DFT-HSE06 predicts that orthorhombic perovskite CdSnO3 has a theoretical widest gap in the density of states around EF of 2.613 eV and a theoretical occupied-unoccupied gap of 2.613 eV. Experimentally, it has a band gap of 3.0 eV (powder).
DFT (LDA) gives As_S (site 7 of 7) in MgZn6S7 in R3m (1-in-21 replacement) (remark: doubtful: the moment doesn't fit the electron count, so bands are partly filled on this k-mesh) a theoretical widest gap in the density of states around EF of 1.414 eV and a theoretical occupied-unoccupied gap of 0.000 eV.
PET-OMAD-S (machine-learned potential) gives CaMgAuIn in C2/m a heat of formation of -0.55 eV/atom.
HSE12s gives a neutral Sb vacancy in ErPtSb in F-43m (24-atom cell) a max. atomic spin moment ms of 3.035 μB.
r²SCAN+SOC gives the (110) surface plane of ScCuSnSe2Te in Cmcm (11.3 Å thick) (remark: doubtful: it includes the strain energy of another functional's geometry) a surface energy σ of 0.33 J m⁻².
vdW-DF-cx gives Bi substituting for Mg in RbKMgCl4 in I4mm (1 in 5) a net spin magnetisation per cell of 1 μB and a max. atomic spin moment ms of 0.670 μB.
MS-B86bl predicts that the (100) surface plane of CaLa2Pt2 in P4/mbm (4.0 Å thick) (remark: doubtful: it includes the strain energy of another functional's geometry) has a surface energy σ of 0.87 J m⁻².
DFT (LDA) predicts that WZ AlAs has a heat of formation of -0.47 eV/atom. Experimentally, AlAs (F-43m) has a formation enthalpy of -116.32 kJ/mol (298.15 K).
r²SCAN+SOC gives CaTi2In2Ga2 in Imm2 a theoretical bandgap energy of 0.00 eV.
DFT-HSE06 gives the (10-10) surface plane of ordered Pb2CdSe2.5Te0.5 in P-3m1 (7.4 Å thick) a theoretical smallest direct gap of 1.366 eV.
MS-PBEl gives Nb2CSb in R-3m (remark: doubtful: it includes the strain energy of another functional's geometry) a heat of formation of -0.43 eV/atom.
DFT-r2SCAN gives ZrSn2O6 in P-31m a lattice parameter along the a axis of 5.267 Å and a unit cell dimension c of 4.579 Å.